chromium mononitride (CrN) (space group I4/mmm)
functional: LDA
maximum local spin moment: 1.550 μB
observed: CrN (orthorhombic antiferromagnetic, Pnma): ordered moment = 2.36 μB (for Cr, neutron diffraction)

BiCl2CuSe (space group Cmcm), +1.6% isotropic strain within the (001) plane
functional: rev-vdW-DF2
remark: doubtful
average in-plane stress (tensile positive): 0.841 GPa

BaHfO6PbSr (space group F-43m)
functional: SevenNet-l3i5 (machine-learned potential)
atomic volume: 15.3 Å³/atom

ordered Hf0.5Ti0.5O2 (space group P21/c)
functional: RPBE
remark: doubtful: it includes the strain energy of another functional's geometry
total-energy difference E − E_P-4m2: -106.3 meV atom⁻¹

BiSSbTe2, 2D slab
functional: GGA-PBE
remark: without LO-TO splitting
highest-frequency Γ mode without LO–TO splitting: 227 1/cm

magnesium silicon phosphide (MgSiP2) (space group Pna21)
functional: PET-MAD-S 1.6 (machine-learned potential)
atomic volume: 21.1 Å³/atom
observed: MgSiP2 (I-42d): volume = 20.65 Å³/atom (diffraction)

ordered AlP0.875As0.125 (space group Cm), lattice parameters set to Ga8P7As values
functional: HSE06@PBE
calculated Eg (direct): 1.262 eV

ReSSe3W (space group P3m1), at a pressure of 1 GPa
functional: PBE+D3(BJ)
length of lattice vector a: 3.232 Å
c: 12.38 Å
density ρ: 9.472 g cm⁻³
mean distance to the closest neighbouring atom: 2.480 Å
smallest first-neighbour distance of selenium: 2.527 Å
largest Se–ligand distance in the first coordination shell: 2.559 Å

cubic lead zirconium oxide (space group Pm-3m)
functional: rVV10
atomic volume: 14.8 Å³/atom
observed: PbZrO3 (Pbam): volume = 14.25 Å³/atom (300 K, diffraction)

ordered MgBr1.5I0.5 (space group P3m1), +3% uniaxial strain parallel to [11-20]
functional: PBE+D3
calculated band gap: 2.95 eV

As5GaIn6N2 (space group R3m)
functional: GGA-PBEsol
atomic volume: 23.5 Å³/atom

InAu3O2 (space group Pmma), +1.5% uniaxial strain along [001]
functional: r²SCAN
largest In–ligand distance in the first coordination shell: 2.386 Å
average Poisson strain: -0.598 %

wurtzite magnesium telluride (space group P63mc), initial space group Cmc21
functional: GW (G₀W₀@PBE)
calculated Eg (direct): 3.526 eV
observed: band gap = 3.49 eV (β, wurtzite, direct)

WMo3N4 (space group P3m1), +1.6% biaxial strain in the (0001) plane
functional: LDA
length of lattice vector a: 2.863 Å
c: 22.34 Å
density ρ: 11.05 g cm⁻³
mean distance to the closest neighbouring atom: 2.145 Å
smallest first-neighbour distance of tungsten: 2.121 Å
largest W–ligand distance in the first coordination shell: 2.189 Å

Ba3O9Sn2Zr (space group Cmmm)
functional: GGA-PBEsol
calculated Eg (direct): 2.514 eV

Ba3Hf2O9Zr (space group P-3m1)
functional: r²SCAN
polycrystalline shear modulus in the Voigt-Reuss-Hill approximation: 106.2 GPa
polycrystalline Young's modulus (Hill): 263.3 GPa
single-crystal elastic constant C11: 305.7 GPa
single-crystal elastic constant C12: 95.33 GPa
single-crystal elastic constant C13: 104.3 GPa